DFT results

[PBE] CsCrBr3 [P63/mmc]: volume per atom = 33.7 A^3/atom; vs lab value: CsCrBr3 (P63mc): volume 32.44 Å³/atom (diffraction)
[PBEsol+DMFT at 600 K with a fixed double counting, paramagnetic] Heusler Fe2TiSn, double counting: fixed, kelvin: 600: paramagnetic DMFT band gap = 0.0 eV, DMFT mass enhancement = 1.7, DMFT electronic specific heat coefficient per formula unit = 2.2 mJ/(mol K²), largest long-time local moment (z component, paramagnetic DMFT) = 0.3 μB, largest DMFT instantaneous local moment m_inst along the spin quantisation axis = 1.75 μB
[r2SCAN] Li2ZnAl2S5 [Pna21]: magnetic moment = 0.00 μ_B/atom
[r2SCAN] BaAg3Ge2 [P6/mmm]: formation energy per atom = -0.09 eV atom⁻¹
[r2SCAN] Pa2C2Te [P-3m1]: magnetic moment = 0.00 μ_B/atom
[r²SCAN+U] Mn7O8 [C2/m]: volume per atom = 11.1 A^3/atom
[r²SCAN+rVV10] AlHSe [I212121]: magnetic moment = 0.00 μ_B/atom
[r2SCAN] Na4Hg3Ge [R-3m]: volume per atom = 22.4 A^3/atom